{"compound": "Bi3Hg4K", "space_group": "#123", "system": "(001) plane strained biaxially by -3%", "method": "r²SCAN", "a-axis lattice constant [Å]": 5.567, "unit-cell edge length c [Å]": 8.357, "theoretical density [g/cc]": 9.414, "average nearest-neighbor distance ⟨dNN⟩ [Å]": 3.126, "distance from mercury to the closest atom in its first coordination shell [Å]": 2.999, "maximum first-shell Hg–neighbour separation r_max [Å]": 3.185}
{"compound": "Al3Te2Se2", "space_group": "#12", "method": "PBEsol", "ΔEf [eV atom⁻¹]": -0.51}
{"compound": "W3MoS3Se5", "space_group": "#156", "method": "LDA", "remark": "doubtful: the gap is so narrow that the bands may be crossed or inverted", "theoretical band gap [eV]": 0.14}
{"compound": "C10H2I2O2S2", "space_group": "#14", "system": "at a pressure of 6 GPa", "method": "r2SCAN+D4", "directionally averaged hole effective mass (harmonic mean) [m_0]": 2.282}
{"compound": "Al2GaIn5N2P6", "space_group": "#8", "method": "PBEsol", "cell volume per atom [A^3/atom]": 20.8}
{"compound": "AgTi2", "space_group": "#65", "method": "vdW-DF-cx", "remark": "doubtful: it includes the strain energy of another functional's geometry", "relative energy vs. I4/mmm ordering [meV/atom]": 168.8}
{"compound": "Bi3RuSc2O9", "space_group": "P-3m1", "method": "r²SCAN", "ΔEf [eV atom⁻¹]": -1.83}
{"compound": "nickel germanate", "space_group": "#227", "system": "+3% [110] uniaxial strain", "method": "vdW-DF2", "theoretical band gap [eV]": 0.64}
{"compound": "TiNi", "space_group": "#147", "system": "(0001) plane strained biaxially by +1%", "method": "HSE06", "cell volume per atom [A^3/atom]": 13.4, "lab value": "unstrained TiNi (P-3): volume = 13.66 Å³/atom (diffraction)"}
{"compound": "Li2RbBrCl2", "space_group": "#71", "method": "r2SCAN+rVV10", "electron effective mass m* [m_0]": 0.41}
{"compound": "BeCdSnPbP4", "space_group": "I-4", "method": "MACE-MPA-0 (machine-learned potential)", "cell volume per atom [A^3/atom]": 23.5}
{"compound": "GaY3O", "space_group": "#221", "method": "HSE06", "remark": "doubtful: it includes the strain energy of another functional's geometry", "ΔEf [eV atom⁻¹]": -1.49}
{"compound": "Al3In3As4P2", "space_group": "#8", "method": "r²SCAN", "cell volume per atom [A^3/atom]": 24.6}
{"compound": "C5H10N10S2", "space_group": "P-1", "method": "LDA", "theoretical Eg (direct) [eV]": 1.125}
{"compound": "RbCuCoTe2", "space_group": "I-4m2", "system": "on the lattice of RbCuMnTe2", "method": "HSE06", "max. atomic spin moment ms [μB]": 2.527}
{"compound": "AuNiBa4", "space_group": "#12", "method": "LDA", "cell volume per atom [A^3/atom]": 39.4}
{"compound": "NbK3O4", "space_group": "#121", "method": "PBEsol", "remark": "doubtful", "directionally averaged hole effective mass (harmonic mean) [m_0]": 5.106}
{"compound": "ZnNi8", "space_group": "#139", "system": "+2% [110] uniaxial strain", "method": "PBEsol+DMFT", "theoretical band gap [eV]": 0.00}
{"compound": "In3Ga4P5As2", "space_group": "#160", "system": "(0001) plane strained biaxially by -1.5%", "method": "HSE06", "theoretical band gap [eV]": 1.05}
{"compound": "GeAsS3", "space_group": "#12", "system": "lattice parameters set to SiAsS3 values", "method": "B3PW91", "remark": "doubtful", "k at 589 nm": 0.000}
{"compound": "SnV2HfS8", "space_group": "#10", "method": "BEEF-vdW", "remark": "doubtful: it relaxed to a cell whose proportions differ from the given one's by over 8%", "magnetic moment per atom [μB/atom]": 0.15}
{"compound": "BaGe3Te4", "space_group": "Pm", "method": "revTPSS", "remark": "doubtful: it includes the strain energy of another functional's geometry", "ΔEf [eV atom⁻¹]": -0.49}
{"compound": "FeBr4", "space_group": "I-42m", "method": "PBEsol+SOC", "density of states within about 0.2 eV of the Fermi energy [states/eV per atom]": 0.808, "max. atomic spin moment ms [μB]": 3.199, "largest orbital moment magnitude on any atom [μB]": 0.140}
{"compound": "Al2Ga4Ca3", "space_group": "#12", "method": "PBEsol", "a-axis lattice constant [Å]": 10.85, "b [Å]": 4.392, "unit-cell edge length c [Å]": 8.565, "theoretical density [g/cc]": 3.889, "average nearest-neighbor distance ⟨dNN⟩ [Å]": 2.736, "conventional unit-cell parameter β [°]": 108.5}
{"compound": "Bi2Al4SeS", "space_group": "#119", "method": "rev-vdW-DF2", "density of states within about 0.2 eV of the Fermi energy [states/eV per atom]": 0.284}
{"compound": "OsRbCsO4", "space_group": "#5", "method": "HSE06", "ΔEf [eV atom⁻¹]": -1.28}
{"compound": "CCl3F3Sn", "space_group": "#12", "method": "HSE06+D3", "mean distance between the tin site and the 4 closest atoms [Å]": 2.272}
{"compound": "HgCu2SiS2TeSe", "space_group": "#1", "system": "(001) plane strained biaxially by -1.5%", "method": "optPBE-vdW", "theoretical Eg (direct) [eV]": 0.334}
{"compound": "scandium oxide", "space_group": "#60", "method": "Hartree-Fock", "remark": "doubtful: it includes the strain energy of another functional's geometry", "relative energy vs. the Pbca polymorph [meV/atom]": 21.73}
{"compound": "Cr3WNb4N4", "space_group": "#38", "system": "+1% [100] uniaxial strain", "method": "HSE06", "cell volume per atom [A^3/atom]": 11.3}
{"compound": "Bi4CuPd3Sr2", "space_group": "#115", "method": "HSE06", "density of states within about 0.2 eV of the Fermi energy [states/eV per atom]": 0.387}
{"compound": "Cu3AgRu2", "space_group": "#38", "system": "+3% [001] uniaxial strain", "method": "AM05", "cell volume per atom [A^3/atom]": 13.3}